MnPd5 [P-62m] by r²SCAN -> elongation of the equilibrium crystal shape 1, equilibrium crystal shape (ECS) flatness 1.01, fractional area of the dominant set of symmetry-equivalent faces on the Wulff polyhedron 41 %, weighted surface energy of the Wulff shape 1.606 J/m^2, formation energy of a 5 nm nanoparticle -0.042 eV/atom, sphericity (Wulff construction) 0.95
Ti9O2N4 [P-3c1], neutral missing N atom (v_N) by r²SCAN -> vacancy-induced Δμ_tot 0.00 μ_B
lead selenohypodiphosphate (Pb2P2Se6) [P21/c] by r²SCAN+rVV10 -> mass density 6.06 g/cm³, decomposition energy ΔEd (compound minus competing phases) -112 meV per atom, atomisation energy per atom 3.37 eV/atom [lab value: density 6.13 g/cm³ (monoclinic, X-ray)]
La10Sb3Te3 [P-62m], (10-10) surface plane by r²SCAN+rVV10 -> E_surf 1.02 J/m^2
AgVP2Se6 [P1] by r²SCAN+rVV10 -> IR intensity of the strongest mode 390 km/mol per formula unit, total integrated infrared absorption intensity per unit volume 6.45 km/mol per Å³, fraction of the total IR intensity in the strongest line 26 %, highest Γ-point phonon frequency without LO–TO splitting 498 cm-1 [lab value: AgVP2Se6 (C2): highest zone-centre phonon 511 cm⁻¹ (295 K, Raman scattering)]
Sr2Pd7ZnP3 [I-4m2], (116) surface plane by r²SCAN -> E_surf 1.04 J/m^2
BiCuPtS2 [Cmc21], (021) surface plane by r²SCAN -> E_surf 0.49 J/m^2
HoPtSb [F-43m] by r²SCAN -> V/N 23.4 Å³ per atom
B2S2O9 [C2] by r²SCAN+rVV10 -> mass density 2.82 g/cm³, decomposition energy ΔEd (compound minus competing phases) -54 meV per atom, atomisation energy per atom 5.15 eV/atom
Ti6AuSb [Pm-3], (100) surface plane by r²SCAN -> E_surf 1.78 J/m^2
Re3Se4Cl [P-1] by r²SCAN+rVV10 -> compression modulus 37 GPa
KLi2BN2 [I4/mmm] by HSE -> calculated lowest direct bandgap 4.96 eV
Ca2BN2F [Pnma] by HSE -> calculated lowest direct bandgap 4.13 eV
ScMn6Ge6 [P6/mmm], (0001) surface by RPBE -> E_surf 1.36 J/m^2
Y3CoO6 [Cmc21] by r²SCAN+rVV10 -> V/N 13.1 Å³ per atom
Y5Zr3N8 [R-3m] by r²SCAN -> mass density 6.39 g/cm³, decomposition energy ΔEd (compound minus competing phases) 4 meV per atom, atomisation energy per atom 6.72 eV/atom, Fermi-level density of states 0.21 per eV per atom